Calculated properties

LDA gives alpha-cristobalite GeO₂ (-1.2% equibiaxial strain in (001)) a lowest optical phonon at the zone centre (negative if imaginary) of 75.15 cm⁻¹.

PBEsol predicts that NiAs-type MoN (-2.4% equibiaxial strain in (101̄0), other strain components zero) (remark: doubtful) has an energy relative to the unstrained cell of 36.70 meV/atom.

PW91 gives beta-Sn (I4₁/amd) (-1% equibiaxial strain in (001)) a theoretical band gap of 0.00 eV. Measurements on unstrained Sn (I41/amd) find a band gap of 0 eV (a metal, no gap).

PET-MAD-S 1.6 (machine-learned potential) predicts that Pt3Ni3Sn2 (P-4m2) (-2.4% uniaxial strain along [110]) has an energy relative to the unstrained cell of 6.051 meV/atom and a uniaxial stress, positive in tension of -5.769 GPa.

PBE+D4 gives rock-salt LiF a volume of 8.3 Å³/atom. Measurements on it find a volume of 8.17 Å³/atom (diffraction).

GFN1-xTB (tight binding) predicts that 21R-SiC (R3m) (-0.75% [11̄00] uniaxial strain) has a hole mass (harmonic mean over directions) of 0.934 m_e. In the lab, unstrained SiC (phase not stated) shows a hole mass of 1 m_e.

PBEsol predicts that tetragonal perovskite TiBaO₃ (+1% equibiaxial strain in (001), other strain components zero) has a mean distance to the nearest neighbour of 2.098 Å, a shortest distance from Ti to its first shell of neighbours of 1.834 Å and a longest distance from Ti to its first shell of neighbours of 2.236 Å.

r2SCAN+rVV10 gives h-BN (P6₃/mmc) (+3% equibiaxial strain in (0001)) a volume of 9.4 Å³/atom. When unstrained BN (P63/mmc) is measured, the volume is 9.04 Å³/atom (diffraction).

revPBE predicts that rutile TiO2 (P42/mnm) has a theoretical band gap of 1.79 eV. When TiO2 (P42/mnm) is measured, the band gap is 3.03 eV (rutile, direct forbidden).

PBE+D3(BJ) predicts that ordered W₀.₅Mo₀.₅S₁.₇₅Se₀.₂₅ (Cm) (-1.2% equibiaxial strain in (100)) has a hole mass (harmonic mean over directions) of 0.768 m_e, an energy relative to the unstrained cell of 4.613 meV/atom and a mean in-plane stress, positive in tension of -3.551 GPa.

r2SCAN predicts that Sn₂Fe₅HfGe₂ (Cm) has a density of states within about 0.2 eV of the Fermi level of 0.530 states/eV per atom, a spin polarisation near the Fermi level of -26.69 % and a largest spin moment on one atom of 2.783 μB.

WC gives Cu₃Pt₂ (P3̄m1) (constrained to the Pt₂Al₃ lattice) a theoretical band gap of 0.00 eV.

r2SCAN predicts that Ta₂VTi₂C₅ (R3̄m) (+1.5% equibiaxial strain in (0001)) has a lattice constant a of 3.129 Å, a lattice constant c of 37.23 Å, a density of 8.975 g/cm³, a mean distance to the nearest neighbour of 2.182 Å, a shortest distance from C to its first shell of neighbours of 2.144 Å and a longest distance from C to its first shell of neighbours of 2.225 Å.

MACE-MPA-0 (machine-learned potential) predicts that Al₂GaSc₃N₆ (Cm) has a bulk modulus of 142 GPa.

r2SCAN predicts that Cu2ZnSnS4 (I-4) (+2% biaxial strain in the (001) plane) has a lattice constant a of 5.521 Å, a lattice constant c of 10.55 Å, a density of 4.538 g/cm³, a mean distance to the nearest neighbour of 2.335 Å, a shortest distance from Sn to its first shell of neighbours of 2.446 Å and a longest distance from Sn to its first shell of neighbours of 2.446 Å. In the lab, unstrained Cu2ZnSnS4 (I-4) shows a = 5.411, c = 10.831 Å (powder, XRD). In the lab, unstrained Cu2ZnSnS4 (kesterite, I-4) shows a density of 4.56 g/cm³.

PBEsol predicts that Cr₂Ta₃HfC₆ (C2) (FM spin arrangement) has a lattice constant a of 5.400 Å, a lattice constant b of 9.163 Å, a lattice constant c of 5.400 Å, a density of 11.83 g/cm³, a mean distance to the nearest neighbour of 2.147 Å and a β of the conventional cell of 109.5 °.